DFT results

Compound  Space group  Case  Theory  Remark  Result  measured
CsRbAu2Cl2F4  Cm  -  DFT (PBEsol)  -  cell length b 6.392 angstrom; lattice parameter c 8.596 angstrom; theoretical density 4.907 g/cm³; ⟨dNN⟩ 2.246 angstrom; conventional unit cell angle β 113.6 degrees  -
TeSe2  C2  -  r2SCAN+D3(BJ)  -  cell length b 4.254 angstrom; lattice parameter c 5.331 angstrom; theoretical density 5.477 g/cm³; ⟨dNN⟩ 2.484 angstrom; conventional unit cell angle β 91.18 degrees; shortest interatomic distance involving Te 2.605 angstrom  -
CsAgF₅  C2/m  -  DFT (PBEsol)  -  cell length b 4.214 angstrom; lattice parameter c 6.750 angstrom; theoretical density 4.426 g/cm³; ⟨dNN⟩ 2.117 angstrom; conventional unit cell angle β 126.6 degrees  -
N  Cmcm  ε_[010] = +3%, uniaxial  HSE06+D3  -  cell length b 6.349 angstrom; lattice parameter c 5.871 angstrom; theoretical density 1.079 g/cm³; ⟨dNN⟩ 1.102 angstrom; smallest first-neighbour distance of nitrogen 1.102 angstrom; largest N–ligand distance in the first coordination shell 1.102 angstrom  unstrained N2 (solid): density 1 g/cm³ (25 K, solid nitrogen, rounded value)
In₄SnO₈  C2/m  -  r2SCAN meta-GGA  -  cell length b 3.337 angstrom; lattice parameter c 10.35 angstrom; theoretical density 6.269 g/cm³; ⟨dNN⟩ 2.052 angstrom; conventional unit cell angle β 125.0 degrees; average distance between In and its 4 nearest neighbours 2.100 angstrom  -
Ag₂HgCl₂Br₂  C2  -  r2SCAN meta-GGA  doubtful  cell length b 11.46 angstrom  -
AuBi  Cmcm  -  DFT (PBEsol)  doubtful  cell length b 7.865 angstrom  -
K₃H₃BrCl₂I₃  P1  -  DFT (PBEsol)  doubtful  cell length b 8.117 angstrom  -
VF₂Cl₂  P2/c  -  r2SCAN+D3(BJ)  doubtful: two programs disagree under rVV10  cell length b 7.598 angstrom; smallest first-neighbour distance of fluorine 1.816 angstrom; largest F–ligand distance in the first coordination shell 1.816 angstrom  -
Ag₂PbBr₄  C2/m  (010) biaxial strain, ε = -0.75%  DFT (PBEsol)  -  cell length b 4.515 angstrom; lattice parameter c 7.407 angstrom; theoretical density 5.716 g/cm³; largest Pb–ligand distance in the first coordination shell 3.016 angstrom  -
Cd3HgSe2STe  Cm  -  r2SCAN meta-GGA  -  cell length b 4.381 angstrom; lattice parameter c 7.553 angstrom; theoretical density 6.006 g/cm³; ⟨dNN⟩ 2.633 angstrom; conventional unit cell angle β 117.8 degrees; smallest first-neighbour distance of selenium 2.649 angstrom  -
H₂SO₄  C2/c  3 GPa  r2SCAN+D3(BJ)  -  cell length b 4.311 angstrom; theoretical density 2.495 g/cm³; ⟨dNN⟩ 1.184 angstrom; smallest first-neighbour distance of oxygen 1.001 angstrom; largest O–ligand distance in the first coordination shell 1.428 angstrom  H2SO4 (C2/c): a = 8.181, b = 4.696, c = 8.563 Å (113 K, diffraction, on the paper's own axes)